Calculated properties

crystal; symmetry; case; measured; functional; remark; result
VNbO5; P4/nmm, no. 129; +1.5% strain along [100], no Poisson relaxation; -; optB88-vdW; doubtful; electron effective mass m* 1.47 m₀
CsRbPb2Br6; P4/mmm, no. 123; +3.6% shear, axes [110] and [001]; -; TASK; -; calculated smallest direct gap 3.021 eV
Ca3Hf2S7; I4/mmm; -; -; hybrid DFT (HSE06); -; mean atomic volume 23.9 Å³/atom
ZnCdSeTe; P3m1, no. 156; -; -; evGW@r²SCAN; -; calculated smallest direct gap 2.090 eV
TiPd2NiGe2; P-4m2, no. 115; -; -; SevenNet-l3i5 (machine-learned potential); without LO-TO splitting; maximum zone-center phonon frequency (no LO-TO splitting) 272 cm^-1
Nb3Co4Al; P4/mmm, no. 123; -; -; MS0; -; enthalpy of formation -0.29 eV/atom
NbRuCoTi; F-43m; -; -; DFT (PBEsol); not the ground state; "elastic stiffness coefficient c12 185.5 GPa; elastic stiffness coefficient c44 78.40 GPa; highest spin moment of any atom 1.163 μ_B; Poisson's ratio (Voigt–Reuss–Hill average) 0.365; polycrystalline P-wave velocity 5.885 km s⁻¹; shear sound speed (polycrystalline) 2.716 km s⁻¹"
V2Zr2S5Se3; Pm, no. 6; -; -; r²SCAN+D3(BJ); doubtful: it includes the strain energy of another functional's geometry; enthalpy of formation -1.30 eV/atom
Hf5ZrS2; C2, no. 5; -; -; optB88-vdW; -; average DOS within approximately ±0.2 eV of the Fermi level 0.664 states/eV per atom
La2AgAuO4; P-1, no. 2; under uniaxial strain of -1% in the [010] direction; -; hybrid DFT (HSE06); -; "lattice constant a 3.862 angstrom; unit cell dimension b 4.395 angstrom; unit cell dimension c 8.608 angstrom; mass density 7.360 g/cm^3; mean nearest-neighbour (NN) spacing 2.217 angstrom; shortest O nearest-neighbour distance 2.020 angstrom"
VPt; P4/mmm; -; a = 2.694, c = 3.88 Å (diffraction); DFT (r2SCAN); -; "lattice constant a 2.687 angstrom; unit cell dimension c 3.889 angstrom; mass density 14.55 g/cm^3; mean nearest-neighbour (NN) spacing 2.687 angstrom"
Pd2Cd; C2/m; -; -; hybrid DFT (HSE06); -; enthalpy of formation -0.48 eV/atom
CePt; Pm-3m; -; -; DFT-LDA; -; net magnetic moment μ 0.32 μ_B/atom
HfZrTa4Mo2C6; Pm, no. 6; -0.75% equibiaxial strain in (010); -; hybrid DFT (HSE06); -; mean atomic volume 12.2 Å³/atom
RuGa2; P4/mmm; -; RuGa2 (Fddd): band gap 0.42 eV (thermal gap); hybrid DFT (HSE06); -; calculated band gap 0.00 eV
hexagonal CrSi2; -; -; volume 12.02 Å³/atom (diffraction); DFT (r2SCAN); -; mean atomic volume 11.6 Å³/atom
Ga2NAs; R3m, no. 160; -; -; DFT (r2SCAN); -; "lattice constant a 3.594 angstrom; unit cell dimension c 17.99 angstrom; mass density 5.651 g/cm^3; mean nearest-neighbour (NN) spacing 2.095 angstrom; shortest N nearest-neighbour distance 1.951 angstrom; first-shell N bond distance (max.) 2.143 angstrom"
Nb6CuP2; P-62m, no. 189; -; -; DFT (PBEsol); -; minimum optical phonon frequency ω_min at the Γ point (imaginary modes negative) -70.68 cm^-1
Na2Se5; C2/m; +2.25% shear strain between [001] and [010]; -; DFT-LDA; -; calculated smallest direct gap 0.701 eV
Ag9Cu3Sn4; Pm, no. 6; -; -; SevenNet-0 (machine-learned potential); -; minimum optical phonon frequency ω_min at the Γ point (imaginary modes negative) 27.02 cm^-1
Ga4Al4Sb5As3; P3m1, no. 156; (11-20)-plane biaxial strain: -2.25%, cell clamped out of plane; -; DFT (r2SCAN); -; "strain-induced change in total energy 13.38 meV/atom; average in-plane stress (σ_xx + σ_yy)/2 (tensile > 0) -3.691 GPa"
Sn3PbO8; Pm, no. 6; +1% equibiaxial strain in (001); -; DFT (r2SCAN); -; "lattice constant a 5.496 angstrom; unit cell dimension b 3.410 angstrom; unit cell dimension c 7.805 angstrom; mass density 7.849 g/cm^3; mean nearest-neighbour (NN) spacing 2.119 angstrom; shortest Sn nearest-neighbour distance 2.095 angstrom"
Nb2Ti3Cu4; P-3m1, no. 164; -; -; SevenNet-l3i5 (machine-learned potential); -; "G_VRH 27.36 GPa; polycrystalline Young's modulus (Hill) 77.37 GPa; elastic stiffness coefficient c11 220.7 GPa; elastic stiffness coefficient c12 132.1 GPa; elastic stiffness coefficient c13 101.4 GPa; elastic stiffness coefficient c33 241.3 GPa"
HfBi; P6_3/mmc, no. 194; -; -; LAK; -; average DOS within approximately ±0.2 eV of the Fermi level 0.566 states/eV per atom